Calculated properties

| Crystal | Space group | Case | Functional | Remark | Cell volume per atom [Å³/atom] | observed |
|---|---|---|---|---|---|---|
| strontium bismuth oxide (Sr3BiO6) | R-3 | - | OFR2 | - | 16.4 | - |
| NaLi5O6 | R32 | - | r2SCAN | - | 9.0 | - |
| ZnMg2S2Se | C2 | - | r2SCAN | - | 18.8 | - |
| 1T-niobium ditelluride | - | -2.4% uniaxial strain along [11-20] | rVV10 | - | 27.8 | unstrained NbTe2 (C2/m): volume = 26.20 Å³/atom (diffraction) |
| Al4InAs4Sb | R3m | -0.5% biaxial strain in the (0001) plane | PBEsol | - | 25.0 | - |
| Cu2SnTe3 | Cmc21 | - | MACE-MPA-0 (machine-learned potential) | - | 29.5 | - |
| 1T-platinum disulfide | P-3m1 | - | HSE06+D3 | - | 18.5 | volume = 18.26 Å³/atom (diffraction) |
| LaNa2SbTe3S | Pm | - | PBEsol | - | 30.3 | - |
| magnesium tin zinc oxide (MgSn2Zn3O6) | P4mm | - | r2SCAN+D3(BJ) | - | 15.4 | - |
| CuAg5 intermetallic | Cmmm | - | PBEsol | - | 15.8 | - |
| mercury lead zinc telluride (HgPbZn2Te4) | C2/m | - | r2SCAN | - | 27.3 | - |
| strontium platinum phosphide (SrPtP6) | C2/m | - | AM05 | - | 21.2 | - |
| C4Br6 | R-3m | at 4.5 GPa | r2SCAN+D3(BJ) | - | 21.2 | - |
| ordered Cd0.75Hg0.25Te | Fmm2 | +0.75% uniaxial strain along [110] | r2SCAN | - | 35.4 | - |
| Sn2Ge2SSe3 | I4/mmm | at 4 GPa | LDA | - | 21.5 | - |
| Cd2GeSe4 | P1 | - | r2SCAN | - | 28.2 | - |
| ordered HfS1.5Se0.5 | Pm | - | rev-vdW-DF2 | - | 22.7 | - |
| titanium molybdenum germanide (TiMo5Ge2) | P-4m2 | at 8 GPa | SevenNet-0 (machine-learned potential) | - | 14.8 | - |
| ordered PtS1.5Te0.5 | P-1 | - | r2SCAN+D3(BJ) | - | 20.8 | - |
| SrPd2AsP3 | Imm2 | +0.8% biaxial strain in the (010) plane | LDA | - | 19.8 | - |
| LiCa2RuO6 | I4/m | - | r2SCAN | - | 11.0 | - |
| cobalt bismuth oxide (CoBiO3) | Pm-3m | - | PBEsol | doubtful | 10.7 | - |
| tungsten chromium boride (W3CrB4) | Imm2 | +0.75% uniaxial strain along [100] | MACE-MPA-0 (machine-learned potential) | - | 10.0 | - |
| Sn3Ge3Se5Te | P4mm | -1.6% biaxial strain in the (001) plane | PET-OMat-S (machine-learned potential) | - | 25.9 | - |